Calculated properties

1. monoclinic GaAuCa$_{2}$ in P2$_{1}$/m, no. 11: DFT-r2SCAN E$_{form}$ -0.7 eV/atom
2. La2Rh3ZnGa4 in P-4m2: DFT-r2SCAN E$_{form}$ -0.8 eV/atom
3. cubic AgBaSi in P2$_{1}$3, no. 198: DFT-r2SCAN E$_{form}$ -0.4 eV/atom
4. hexagonal SnV$_{4}$C$_{2}$S in P-6m2, no. 187: DFT-r2SCAN E$_{form}$ -0.6 eV/atom
5. Ru2Sn3 in P-4c2: DFT-r2SCAN E$_{form}$ -0.2 eV/atom
6. tetragonal V$_{4}$SiSb$_{2}$ in I4/mcm, no. 140: DFT-r2SCAN E$_{form}$ -0.4 eV/atom
7. monoclinic Pu$_{2}$BiRb$_{3}$O$_{9}$ in C2, no. 5: r²SCAN+U E$_{form}$ -2.3 eV/atom
8. YMoRu in Imma: DFT-r2SCAN E$_{form}$ -0.1 eV/atom
9. triclinic CoFe$_{3}$ in P-1, no. 2: DFT-r2SCAN E$_{form}$ -0.1 eV/atom
10. monoclinic NbMnCa$_{2}$O$_{6}$ in P2$_{1}$/c, no. 14: r²SCAN+U E$_{form}$ -3.0 eV/atom
11. monoclinic SrRaSiS$_{4}$ in P2$_{1}$/m, no. 11: r²SCAN+rVV10 E$_{form}$ -1.9 eV/atom
12. cubic ZnPdNiMg in F-43m, no. 216: DFT-r2SCAN E$_{form}$ -0.4 eV/atom
13. triclinic K$_{2}$Mn(SeO$_{4}$)$_{2}$·2H$_{2}$O in P-1, no. 2: r²SCAN+U E$_{form}$ -1.4 eV/atom
14. C24H38N2O4 in P-1: r²SCAN+rVV10 E$_{form}$ -0.3 eV/atom
15. scheelite-type ScVO4 in I41/a: DFT-r2SCAN E$_{form}$ -3.1 eV/atom
16. tetragonal Sn$_{2}$AlHf$_{5}$ in I4/mcm, no. 140: DFT-r2SCAN E$_{form}$ -0.4 eV/atom
17. monoclinic SnMgNa$_{2}$Se$_{4}$ in C2, no. 5: r²SCAN+rVV10 E$_{form}$ -1.1 eV/atom
18. trigonal Cr$_{3}$SeI$_{7}$ in P3m1, no. 156: r²SCAN+U+rVV10 E$_{form}$ -0.6 eV/atom
19. tetragonal AgPt$_{6}$Cr in P4/mmm, no. 123: DFT-r2SCAN E$_{form}$ -0.2 eV/atom
20. Hf2Fe3Pt in P63/mmc: DFT-r2SCAN E$_{form}$ -0.5 eV/atom
21. B2 HfCo in Pm-3m: DFT-r2SCAN E$_{form}$ -0.4 eV/atom; vs measured: formation enthalpy -95 kJ/mol (experimental value quoted from Guo and Kleppa)
22. LaAuZn2Ge in Imm2: DFT-r2SCAN E$_{form}$ -0.6 eV/atom
23. hexagonal In$_{3}$IrSr$_{2}$ in P6$_{3}$/mmc, no. 194: DFT-r2SCAN E$_{form}$ -0.5 eV/atom
24. Ga3I2Br in Cmcm: r²SCAN+rVV10 E$_{form}$ -0.4 eV/atom
25. orthorhombic Ir$_{5}$Rh$_{6}$Co in Immm, no. 71: DFT-r2SCAN E$_{form}$ 0.0 eV/atom
26. monoclinic AgFrGeO$_{3}$ in C2/m, no. 12: DFT-r2SCAN E$_{form}$ -1.4 eV/atom
27. LiAlBr4 in P-42c: r²SCAN+rVV10 E$_{form}$ -1.4 eV/atom
28. rhombohedral Cr$_{3}$NiNa$_{3}$S$_{8}$ in R-3m, no. 166: DFT-r2SCAN E$_{form}$ -1.1 eV/atom
29. double perovskite ErBa$_{2}$SbO$_{6}$: DFT-r2SCAN E$_{form}$ -3.0 eV/atom
30. Y2VGa6 in P-3m1: DFT-r2SCAN E$_{form}$ -0.5 eV/atom
31. VZn8 in I4/mmm: DFT-r2SCAN E$_{form}$ 0.0 eV/atom
32. Na2TlMnF8 in C2/m: r²SCAN+U E$_{form}$ -2.6 eV/atom